Computed values

Crystal  Symmetry  System  Theory  Remark  Mean atomic volume [Å³/atom]  expt.
CaAg5In  I-4m2  -  LDA  -  18.8  -
BaPtWO6  P312  -  LDA+U  -  14.8  -
HfMoS₄  R3m  -  rVV10  -  20.3  -
Cd4MgS4Se  R3m  +2.4% biaxial strain in the (11-20) plane  PBEsol+D3  -  24.7  -
CdMg₂SeTe₂  I4̄m2  -  r²SCAN  -  31.6  -
Sr2LaTaO6  R-3  -  r2SCAN-L  -  15.3  -
Au₅Cu  P4/mmm  -  PET-OMat-S (machine-learned potential)  -  16.9  -
Ba₂LaRuO₆  R3̄  -2% strain applied along the [112̄0] axis  PET-OMat-S (machine-learned potential)  not the ground state  16.0  unstrained Ba2LaRuO6 (P-1): volume = 15.59 Å³/atom (diffraction)
PdAgO₂  Pmmm  -1% isotropic strain within the (001) plane  rev-vdW-DF2  -  13.6  -
cubic SrCl₂  -  -  TPSS  -  28.9  volume = 28.23 Å³/atom (diffraction)
InGa2AlN2As2  Pm  -  LDA  -  16.9  -
Bi₂AsSeS  C2/m  -  SevenNet-l3i5 (machine-learned potential)  -  28.9  -
NaLiAg2HfS4  P-42m  +2% biaxial strain in the (001) plane  r²SCAN  -  25.5  -
In2AsSb  C2/m  -  HISS  -  25.1  -
CdHgS2  R3m  at 4.5 GPa  HISS  -  23.8  -
γ-ZnCl₂  -  -  r2SCAN+D3(BJ)  -  23.8  ZnCl2 (P21/c): volume = 25.10 Å³/atom (diffraction)
AlB2-type NbB₂  P6/mmm  +1.6% isotropic strain within the (101̄0) plane  PBEsol  -  9.3  -
CsMg₄P₃  P4/mmm  -  LDA  -  23.6  -
NbNiGe  P6̄2m  -  r²SCAN  -  14.2  -
LaCoO₃  R3̄c  -  HSE06  -  10.9  LaCoO3 (Pm-3m): volume = 11.15 Å³/atom (diffraction)
CsSrH2F  P4/mmm  at 0.5 GPa  LDA  -  20.4  -
LaPdZnGe₂  I4̄m2  -  r²SCAN  -  19.3  -
Sc₂PdAuAg₂  Amm2  -  HSE06  -  18.2  -
NbWMo₄  P1̄  -  HSE06  -  15.8  -